Calculated properties

| compound | system | functional | remark | result | lab value |
|---|---|---|---|---|---|
| CdI2-type CoBr2 | at the r2SCAN+U+rVV10 geometry | B3LYP | it relaxed far from the starting structure | theoretical Eg (direct) 3.40 eV | CoBr2 (P-3m1): band gap 3.0 eV (film, 1 layer, scanning tunnelling spectroscopy) |
| chalcostibite CuSbS2 | - | HSE06+D3 | - | volume per atom 20 A^3/atom | volume 20.70 Å³/atom (diffraction) |